Computed values

TaCoNiAl [R3̄m, no. 166], periodic 2/2 multilayer | PET-OMat-S (machine-learned potential) | volume 13.2 Å³/atom
PdAl₂ [Fm3̄m, no. 225] | MACE-MPA-0 (machine-learned potential) | formation energy -0.62 eV/atom
nickel oxide [P4₂/mmc, no. 131] | MACE-MPA-0 (machine-learned potential) | elastic constant C44 19.31 GPa | Poisson's ratio (Hill average) 0.351 | longitudinal speed of sound in a polycrystal 4.580 km/s | transverse speed of sound in a polycrystal 2.192 km/s | elastic Debye temperature 330.0 K; vs experiment: NiO (Fm-3m): longitudinal speed of sound 6.6 km/s (293 K), transverse speed of sound 3.68 km/s (293 K), Debye temperature 595 K (single crystal, calorimetric, low-temperature specific heat); NiO (R-3m): Poisson's ratio 0.28 (single crystal, 298 K, Voigt-Reuss-Hill average of measured pseudocubic elastic constants)
FeCoPt₆ [Fm3̄m, no. 225], periodic 1/1 multilayer | PBEsol | bulk modulus 259 GPa
YPt2Ge [P63/mmc] | SCAN+rVV10 (remark: doubtful: it includes the strain energy of another functional's geometry) | formation energy -1.18 eV/atom
manganese telluride [Fm3̄m, no. 225] | PBEsol (remark: not the ground state) | formation energy 0.06 eV/atom; vs experiment: MnTe (NiAs type, P63/mmc): formation enthalpy -111.3 kJ/mol
Zn2HfSnO6 [R3], 2 + 2 superlattice | HSE06 | computed band gap 4.21 eV
Sr3CaAg2Sb2 [P-4m2] | mBEEF (remark: doubtful: it includes the strain energy of another functional's geometry) | formation energy -0.75 eV/atom
Sc₄AuAg₂Cd [R3̄m, no. 166] | HSE12s | computed band gap 0.00 eV
BeCu₂SiSe₂S₂ [Pm, no. 6], periodic 2/2 multilayer | r²SCAN | density 4.416 g/cm³ | mean distance to the nearest neighbour 2.199 Å | lattice constant a 7.332 Å | lattice constant b 3.653 Å | lattice constant c 10.85 Å | β of the conventional cell 90.18 °
ordered SrAl₀.₅In₀.₅Bi₂ [P4/mmm, no. 123], periodic 1/1 multilayer | PET-MAD-S 1.6 (machine-learned potential) | shear modulus (Hill average) 11.61 GPa | Young's modulus (Hill average) 31.65 GPa | elastic constant C11 56.61 GPa | elastic constant C12 28.70 GPa | elastic constant C13 30.41 GPa | elastic constant C33 53.40 GPa
Mn2CoNiSi2 [Pmc21], 1 + 1 superlattice | PET-OMat-S (machine-learned potential) | shear modulus (Hill average) 84.30 GPa | Young's modulus (Hill average) 214.2 GPa | highest zone-centre vibration of the computed cell 423.3 cm⁻¹ | Poisson's ratio (Hill average) 0.270 | longitudinal speed of sound in a polycrystal 6.387 km/s | transverse speed of sound in a polycrystal 3.584 km/s